Calculated properties

According to PBEsol+D3(BJ), tetragonal ordered InSb0.5As0.5 (P-4m2, #115) (under 2 GPa) has an average volume per atom of 29.8 Å³ per atom.
At the DFT-PBE level, zinc-blende InSb (F-43m) shows an average volume per atom of 36.4 Å³ per atom. Experiment gives InSb (F-43m) a volume of 34.12 Å³/atom (diffraction).
At the DFT-PBE level, CuPt-ordered Ga2PAs (R3m) (+1.5% biaxial strain in the (0001) plane) shows an average volume per atom of 22.8 Å³ per atom.
At the DFT-PBEsol level, orthorhombic Ta2S5 (Pmmn, #59) shows an average volume per atom of 26.7 Å³ per atom.
According to DFT-PBE, tetragonal Ba2SnTiO6 (P4/mmm, #123) (-1% biaxial strain parallel to (110)) has an average volume per atom of 13.7 Å³ per atom.
According to DFT-PBEsol, cubic beryllium phosphide (Be3P2) (Ia-3, #206) has an average volume per atom of 13.0 Å³ per atom.
According to LAK, hexagonal rhenium diboride (P6_3/mmc, #194) (under 4 GPa) has an average volume per atom of 9.1 Å³ per atom. In the lab, ReB2 (P63/mmc) at ambient pressure shows a volume of 9.08 Å³/atom (diffraction).
According to r2SCAN+D3(BJ), MgZnSe2 (P3m1) has an average volume per atom of 24.1 Å³ per atom.
According to GFN1-xTB (tight binding), orthorhombic Ag7Cd (Cmmm, #65) (-2% biaxial strain parallel to (010)) has an average volume per atom of 18.5 Å³ per atom.
At the DFT (LDA) level, hcp niobium shows an average volume per atom of 17.7 Å³ per atom. As measured, Nb (Im-3m) has a volume of 18.07 Å³/atom (diffraction).
According to DFT-PBE, cubic palladium (Pd) (Fm-3m, #225) has an average volume per atom of 15.3 Å³ per atom. As measured, Pd (Fm-3m) has a volume of 14.75 Å³/atom (diffraction).
According to optB88-vdW, orthorhombic CoSBr (Pmmn, #59) has an average volume per atom of 20.1 Å³ per atom.
According to SevenNet-l3i5 (machine-learned potential), hexagonal HfMo2N3 (P6_3/mmc, #194) has an average volume per atom of 11.0 Å³ per atom.
At the DFT-PBE level, tetragonal Cs2LaTa2O8 (P4/mmm, #123) shows an average volume per atom of 18.2 Å³ per atom.
At the PBE+D3(BJ) level, In2SeS (P-3m1) (-3% biaxial strain in the (0001) plane) shows an average volume per atom of 26.7 Å³ per atom.
At the DFT-PBEsol level, rhombohedral MgS2 (R-3m, #166) shows an average volume per atom of 20.2 Å³ per atom.
At the DFT (LDA) level, rhombohedral Sn4C3Ge (R3m, #160) shows an average volume per atom of 17.6 Å³ per atom.
According to PBE+U, triclinic NaNiOF2 (P-1, #2) has an average volume per atom of 15.8 Å³ per atom.
At the r2SCAN+D3(BJ) level, orthorhombic boron thiophosphate (BPS4) (I222, #23) shows an average volume per atom of 21.6 Å³ per atom. In the lab, it shows a volume of 22.15 Å³/atom (diffraction).
According to DFT-PBE, tetragonal YSc2AlN4 (I4/mmm, #139) has an average volume per atom of 11.7 Å³ per atom.
According to rev-vdW-DF2, PtMoTe4 (P2/m) has an average volume per atom of 25.8 Å³ per atom.
At the DFT-PBEsol level, Co6Pd (C2/m) (-1.2% biaxial strain in the (001) plane) shows an average volume per atom of 10.9 Å³ per atom.
According to DFT-PBE, orthorhombic HfZr2VO8 (Pmm2, #25) has an average volume per atom of 11.0 Å³ per atom.
At the DFT-PBE level, monoclinic ordered Ge1.5Si1.5N4 (C2, #5) (-1% biaxial strain parallel to (010)) shows an average volume per atom of 10.5 Å³ per atom.